crystal, symmetry, case, method, remark, result, lab value
rhombohedral LiLa2FeO6, No. 148, "Te_Fe center, 1/4 substitution", DFT (r2SCAN), not the ground state, net spin moment of the cell 8 μB; largest spin moment on one atom 2.225 μB, -
trigonal KGeO6I, No. 149, "I_i^{0} center, 54-atom simulation cell", DFT (LDA), "doubtful: the moment doesn't fit the electron count, so bands are partly filled on this k-mesh", calculated widest gap near the Fermi level 1.286 eV; calculated gap between filled and empty levels 0.000 eV, -
monoclinic IrNiSe4, No. 12, "sheet, 3-layer-thick film", HSE06+D3(BJ), -, work function 5.69 eV, -
Ga2BN2P, Imm2, "(100) surface, 8.0 Å film", PET-MAD-S 1.6 (machine-learned potential), -, surface energy 1.29 J/m2, -
orthorhombic Na2PbI4, No. 65, -, r2SCAN+rVV10+SOC, -, formation energy -1.34 eV/atom, -
rhombohedral IrSF, No. 160, "I_S center, 1/16 substitution", DFT (PBEsol), -, net spin moment of the cell 0.942 μB; largest spin moment on one atom 0.207 μB, -
tetragonal Fe8Pt, No. 139, "Pt_Fe^{0} center (next to 12 Fe and 2 Pt), 27-atom cell, Fe-rich growth conditions", AM05, doubtful: it includes the strain energy of another functional's geometry, formation energy -0.22 eV, -
monoclinic Y4AuAsSe2, No. 10, "V_Au^{0} center, 32-atom simulation cell", DFT (PBEsol), -, density of states within about 0.4 eV of the Fermi level 0.507 states/eV per atom, -
monoclinic La2Ti2O7, No. 12, -, DFT (PBEsol), doubtful, hole mass (harmonic mean over directions) 1.553 m_e, -
Ba3LaO4, Pmn21, "(010) surface, 7.6 Å film", DFT (r2SCAN), -, calculated band gap 0.00 eV, -
Zr5Sn3C, P63/mcm, -, vdW-DF3-opt2, -, density of states within about 0.4 eV of the Fermi level 0.566 states/eV per atom, -
cubic TaW2Mo, No. 216, "(110) facet, 11.2 Å thick film", EAM (force field), -, surface energy 2.34 J/m2, -
monoclinic TiSi2, No. 11, -, PET-OMat-S (machine-learned potential), -, bulk modulus 129 GPa, "TiSi2 (Fddd): bulk modulus = 148.9 GPa (single crystal, Hill average of Nakamura's measured elastic constants)"
hexagonal Nb5Si4, No. 193, "As_Si center (8-fold site), 1/16 substitution", DFT (r2SCAN), -, lattice constant a 7.831 Å; lattice constant c 5.341 Å; mean distance from the doped site to its 8 nearest neighbours 2.581 Å; change in volume per atom 0.550 %, -
InAlPSb, P3m1, "Bi substituting for Sb, 5.56% Bi", DFT (r2SCAN), -, lattice constant a 4.221 Å; lattice constant c 7.084 Å; mean distance from the doped site to its 4 nearest neighbours 2.761 Å; change in volume per atom 0.234 %, -
C14 TiZn2, No. 194, "Ga_Zn center (12-fold site), 1/24 substitution", DFT (r2SCAN), -, substitution energy -0.32 eV, -
monoclinic Ba2Sn3O8, No. 12, "(110) facet, 5.7 Å thick film", DFT (PBEsol), -, electron affinity 2.90 eV, -
rhombohedral Pt2Cu, No. 166, "(10-11) facet, 11.6 Å thick film", BEEF-vdW, doubtful: it includes the strain energy of another functional's geometry, surface energy 1.57 J/m2, -
hexagonal Ba2Sr3Ga5Sn, No. 187, -, r2SCAN+SOC, doubtful, density of states within about 0.4 eV of the Fermi level 0.280 states/eV per atom, -
Ge6SiC, R3m, "neutral Si vacancy, 32-atom cell, from the pure elements", DFT (PBEsol), -, formation energy 2.87 eV, -
alpha-NiMoO4, -, "H_O center (site 5 of 5), 1/16 substitution", DFT (PBEsol), -, net spin moment of the cell 7 μB; largest spin moment on one atom 1.500 μB, -
monoclinic SrSeO3, No. 11, "(001) facet, 12.5 Å thick film", PBEsol+D3(BJ), -, calculated band gap 3.74 eV, -
trigonal In4PAsSb2, No. 156, "(11-20) facet, 11.0 Å thick film", HISS+SOC, -, ionization potential 5.15 eV, -
triclinic Pt4S3Se3Te2, No. 1, -, r2SCAN+D3(BJ), -, lattice constant a 3.737 Å; lattice constant b 6.466 Å; lattice constant c 11.04 Å, -
monoclinic NaLiZnO2, No. 12, "(100) facet, 10.5 Å thick film", HISS, -, calculated smallest direct gap 4.181 eV, -
tetragonal CuHg2BS4, No. 82, "(100) facet, 5.4 Å thick film", DFT (PBEsol), -, electron affinity 3.69 eV, -
Ba3ScTa2O9, P-3m1, "neutral Ba-on-Ta antisite, 30-atom cell", DFT (r2SCAN), -, mean outward shift of the defect site's first shell of neighbours 0.303 Å; largest shift of a host atom 0.825 Å, -
beta-LaS2, -, "(100) facet, 4.0 Å thick film", r2SCAN+D3(BJ)-ATM, -, electron affinity 3.34 eV, -
cubic Rb3RhH6, No. 225, "(110) facet, 6.1 Å thick film", optB86b-vdW, doubtful: it includes the strain energy of another functional's geometry, surface energy 0.41 J/m2, -
orthorhombic BaSrPdAg3Ga4, No. 24, -, hybrid DFT (HSE06), -, formation energy -0.40 eV/atom, -
rhombohedral Hf2V3Pt, No. 166, -, optB88-vdW, -, density of states within about 0.4 eV of the Fermi level 0.928 states/eV per atom, -
tetragonal CdS, No. 136, "(001) facet, 10.4 Å thick film", Stillinger-Weber (force field), -, surface energy 0.84 J/m2, -